First-principles data

HSE06+D3 predicts that ordered Hg₀.₈Cd₀.₂O (space group P1, no. 1) has a calculated band-gap energy of 2.41 eV.
HSE gives LiBaLaWO6 (space group P1) a calculated band-gap energy of 4.70 eV.
r²SCAN predicts that GaCr4S8 (space group F-43m) has a calculated band-gap energy of 0.00 eV.
HSE gives alpha-lithium iodate a calculated band-gap energy of 5.16 eV. When LiIO3 (P63) is measured, the optical gap is 4.0 eV (single crystal, approximate one-photon absorption edge).
r2SCAN+U predicts that Cl3 Cr1 K1 (space group C2/c, no. 15) has a calculated band-gap energy of 0.59 eV.
r2SCAN+rVV10 predicts that W3Ni3C (space group Fd-3m) has a calculated band-gap energy of 0.00 eV.
LAK predicts that Ca1 Si1 Sr1 (space group Pnma, no. 62) has a calculated band-gap energy of 0.89 eV.
r²SCAN gives Ag2 F8 Na5 (space group Immm, no. 71) a calculated band-gap energy of 0.20 eV.
HSE gives B1 Ba2 Be1 Lu1 O6 (space group Cm, no. 8) a calculated band-gap energy of 5.76 eV.
HSE gives LiOH (space group P4mm) a calculated band-gap energy of 4.91 eV.
HSE gives Ca1 Hf2 O6 Sr1 (space group Pmc2₁, no. 26) a calculated band-gap energy of 6.01 eV.
r²SCAN predicts that RbAu3Sn2 (space group C2/c) has a calculated band-gap energy of 0.00 eV.
r2SCAN+rVV10 predicts that K3Cu3AlF12 (space group R-3m) has a calculated band-gap energy of 0.82 eV.
HSE predicts that manganese(II) iodide (space group Pnnm, no. 58) has a calculated band-gap energy of 3.17 eV. In the lab, MnI2 (P-3m1) shows a band gap of 4.4 eV (film, 1 layer, scanning tunnelling microscopy and spectroscopy).
r²SCAN gives Na1 Ni3 O6 (space group P3̄1m, no. 162) a calculated band-gap energy of 0.00 eV.
r2SCAN+U+rVV10 predicts that Cl6 Mo1 V1 (space group R3̄, no. 148) has a calculated band-gap energy of 1.07 eV.